Calculations on URuB4 [Cmmm] (+2% [001] uniaxial strain) with r2SCAN yield an average volume per atom of 10.1 Å3/atom.
With PBEsol, we obtain for PbGe2S3 [P21/m] an average volume per atom of 21.5 Å3/atom.
Calculations on In4SiO8 [C2/m] (at 4 GPa) with WC yield an average volume per atom of 12.4 Å3/atom.
With HSE06, we obtain for UTcC2 [Pnma] an average volume per atom of 11.8 Å3/atom.
With PET-MAD-S 1.6 (machine-learned potential), we obtain for Ti3Mo4 [I4/mmm] an average volume per atom of 15.9 Å3/atom.
With r²SCAN+D3(BJ), we obtain for PN2Br5 [P1] an average volume per atom of 31.1 Å3/atom.
Calculations on Ti3Ta7 [C2/m] with BEEF-vdW yield an average volume per atom of 17.9 Å3/atom.
Calculations on UCu2Si2 [I4/mmm] with HSE06 yield an average volume per atom of 16.2 Å3/atom. Experimentally, it has a volume of 15.75 Å³/atom (diffraction).
With HSE06, we obtain for Ga6AlN2As5 [Cm] (-1.2% [010] uniaxial strain) an average volume per atom of 18.8 Å3/atom.
Calculations on Gd3Pb7 [Cmmm] with r2SCAN yield an average volume per atom of 28.8 Å3/atom.
With PET-OMat-S (machine-learned potential), we obtain for Nb3WAl2C2 [P3m1] an average volume per atom of 14.5 Å3/atom.
With SCAN+rVV10, we obtain for AgAlSiTe4 [I-4] (+0.8% uniaxial strain along [001]) an average volume per atom of 30.2 Å3/atom.
Calculations on Ba2ZrS2Te2 [I4/mmm] (+1.5% [001] uniaxial strain) with r2SCAN yield an average volume per atom of 32.3 Å3/atom.
Calculations on Ti2Ru4Ni2B [I4/mmm] with r2SCAN yield an average volume per atom of 12.6 Å3/atom.
Calculations on La3PdNi2 [P4/mmm] with r²SCAN+rVV10 yield an average volume per atom of 22.5 Å3/atom.
With MACE-MPA-0 (machine-learned potential), we obtain for LaZrCo2Ge2 [P-3m1] an average volume per atom of 18.6 Å3/atom.
With HSE06, we obtain for Ti2GaN [P63/mmc] (-0.8% uniaxial strain along [1-100]) an average volume per atom of 12.7 Å3/atom.
With r2SCAN, we obtain for LiNbO3-type ZnSnO3 ((11-20) plane strained biaxially by +0.75%) an average volume per atom of 11.4 Å3/atom.
With MACE-MPA-0 (machine-learned potential), we obtain for SiC [P3m1] ((11-20) plane strained biaxially by -1%) an average volume per atom of 10.4 Å3/atom. In experiments on unstrained SiC (R3m), the volume is 10.35 Å³/atom (diffraction).
Calculations on EuS2 [P21/c] with PBEsol yield an average volume per atom of 20.4 Å3/atom.
With PBEsol, we obtain for SiGe4 [R-3m] an average volume per atom of 22.2 Å3/atom.
Calculations on CsCaBiBr6 [P-31c] with PBEsol yield an average volume per atom of 41.8 Å3/atom.
With MACE-MPA-0 (machine-learned potential), we obtain for Sc6Mn3AlGa2C3 [C2/m] an average volume per atom of 15.4 Å3/atom.
With r2SCAN, we obtain for NiAs-type AlAs an average volume per atom of 18.1 Å3/atom. When AlAs (F-43m) is measured, the volume is 22.67 Å³/atom (diffraction).
Calculations on fcc Ti with CHGNet 0.3.0 (machine-learned potential) yield an average volume per atom of 17.4 Å3/atom. In experiments on Ti (P63/mmc), the volume is 17.66 Å³/atom (diffraction).
With PBEsol, we obtain for ZrTa3Pt2Ge4 [Cm] (-1% uniaxial strain along [001]) an average volume per atom of 16.5 Å3/atom.
Calculations on Ca2Ir4GaSi3 [P-4m2] with PBEsol yield an average volume per atom of 16.8 Å3/atom.
With PBEsol, we obtain for Mo2CrN [P63/mmc] an average volume per atom of 12.1 Å3/atom.
With SevenNet-0 (machine-learned potential), we obtain for CaZn7O12 [Im-3] an average volume per atom of 11.0 Å3/atom.
With r²SCAN+rVV10, we obtain for MnRh2In4 [P4/mmm] an average volume per atom of 18.5 Å3/atom.
With PBEsol, we obtain for Y2VAsO8 [I-4] an average volume per atom of 11.6 Å3/atom.
Calculations on Mg2PbO4 [C2/m] with LDA yield an average volume per atom of 11.9 Å3/atom.